Calculated properties

orthorhombic TiNiSi2 (Pmn21, orthorhombic)
functional: GGA-PBE
energy of formation: -0.5 eV per atom

Sr2PbSnO6 (C2/m)
functional: SevenNet-0+D3(BJ) (machine-learned potential)
volume: 14 Å³ per atom

fergusonite yttrium niobate
functional: r²SCAN
lattice constant a: 7.084 Å
lattice constant b: 10.98 Å
lattice constant c: 5.093 Å
measured: a = 7.645, b = 10.999, c = 5.317 Å (structure refinement by Weitzel & Schröcke, on the paper's own axes)

alpha-Ga2O3 (R-3c), (0001) surface, 4.5 Å film
functional: PBE0@PBE
ionization potential: 7.9 eV